* TaNi2 in I4/mmm, under 15 GPa: GGA-PBEsol volume 12.1 Å³ per atom [observed: TaNi2 (I4/mmm) at ambient pressure: volume 13.11 Å³/atom (diffraction)]
* TiSiO4 (titanium orthosilicate) in P-3m1, under 8 GPa: r²SCAN change in volume -5.927 %
* CaFeGa in P-3m1: GGA-PBE largest spin moment on one atom 2.460 μB
* BiSb3Se3Te3 in R3m, biaxially strained by -2.25% in the (001) plane: LDA computed smallest direct gap 0.165 eV